r²SCAN run on MnCoB2 (I-4m2, No. 119) (remark: doubtful: it includes the strain energy of another functional's geometry) finished: ΔE_f = -0.35 eV per atom
PBE+D3(BJ) run on stannic sulfide (Fd-3m, No. 227) finished: ΔE_f = -0.52 eV per atom; vs experiment: SnS2 (P-3m1): formation enthalpy = -167.4 kJ/mol (298 K)
r²SCAN run on Ba3BPO7 (P63mc, No. 186) finished: ΔE_f = -3.11 eV per atom
GGA-PBE run on ZnV2P4O14 (P-1, No. 2) finished: ΔE_f = -2.13 eV per atom
GGA-PBEsol run on fluorite-type tin(IV) oxide finished: ΔE_f = -1.53 eV per atom; vs experiment: SnO2 (rutile, P42/mnm): formation enthalpy = -138.8 kcal/mol
GGA-PBE run on SiSn (I-4m2) finished: ΔE_f = 0.37 eV per atom
SCAN run on Li2SrGa2 (I4/mmm) finished: ΔE_f = -0.33 eV per atom
r²SCAN run on PdIn3 (P63/mmc, No. 194) finished: ΔE_f = -0.17 eV per atom
GGA-PBE run on ordered SnTe0.5Se0.5 (Pmc21, No. 26) (remark: doubtful: it includes the strain energy of another functional's geometry) finished: ΔE_f = -0.33 eV per atom
MS2 run on ordered Zr0.25Ti0.75O2 (P1, No. 1) (remark: doubtful: it includes the strain energy of another functional's geometry) finished: ΔE_f = -3.31 eV per atom
rSCAN run on Zr4AlGe (P-6m2, No. 187) (remark: doubtful: it includes the strain energy of another functional's geometry) finished: ΔE_f = -0.53 eV per atom
GGA-PBE run on Hg2Ag4Cl5Br (P3m1) finished: ΔE_f = -0.40 eV per atom
PW91 run on Ni3PdGe4 (Pm) (remark: doubtful: it includes the strain energy of another functional's geometry) finished: ΔE_f = -0.31 eV per atom
DFT-LDA run on SnSi2O6 (C2) finished: ΔE_f = -2.62 eV per atom
SevenNet-0 (machine-learned potential) run on MnFe2Co (C2/m, No. 12) (remark: doubtful: it relaxed to a cell whose proportions differ from the given one's by over 8%) finished: ΔE_f = -0.02 eV per atom
GGA-PBE run on KLaZr2O6 (Pmm2, No. 25) finished: ΔE_f = -3.22 eV per atom
GGA-PBE run on Sn2SSe (Pmm2) finished: ΔE_f = -0.41 eV per atom
PBE+U run on RbCrSn3O8 (Cm) finished: ΔE_f = -2.16 eV per atom
GGA-PBE run on LiSbCr4O8 (Imm2) (remark: doubtful: it includes the strain energy of another functional's geometry) finished: ΔE_f = -1.82 eV per atom
GGA-PBE run on ordered MoSe0.5Te1.5 (P-6m2, No. 187) (remark: doubtful: it includes the strain energy of another functional's geometry) finished: ΔE_f = -0.36 eV per atom
PBE+U run on KLi4VO5 (P-1, No. 2) finished: ΔE_f = -2.29 eV per atom
GGA-PBE run on L21 Ni2FeSi finished: ΔE_f = -0.29 eV per atom
r2SCAN+D3(BJ) run on Cd2Sn2AsP3 (Cm, No. 8) (remark: doubtful: it includes the strain energy of another functional's geometry) finished: ΔE_f = -0.14 eV per atom
SevenNet-l3i5 (machine-learned potential) run on RuNi3GeSi3 (Pm) finished: ΔE_f = -0.48 eV per atom
GGA-PBE run on Ca2CdZnS4 (P4/mmm) finished: ΔE_f = -1.25 eV per atom
GGA-PBE run on BaPbZr2O6 (Cm, No. 8) finished: ΔE_f = -2.89 eV per atom
DFT-LDA run on SnPbSi2Ge4 (I-4, No. 82) finished: ΔE_f = 0.09 eV per atom
GGA-PBE run on LuZn3PAs2 (P-6m2, No. 187) (remark: doubtful: it includes the strain energy of another functional's geometry) finished: ΔE_f = -0.36 eV per atom
GGA-PBEsol run on CsCl-type CoTi finished: ΔE_f = -0.41 eV per atom; vs experiment: formation enthalpy = -82.6 kJ/mol, or -0.428 eV/atom (298 K, direct synthesis calorimetry)
SevenNet-l3i5 (machine-learned potential) run on PbSi4C5 (R3m, No. 160) finished: ΔE_f = 0.23 eV per atom
PET-MAD-S 1.6 (machine-learned potential) run on TlIn (Fd-3m) finished: ΔE_f = 0.02 eV per atom
PET-OMAD-S (machine-learned potential) run on Au4Ag (C2/m, No. 12) finished: ΔE_f = -0.02 eV per atom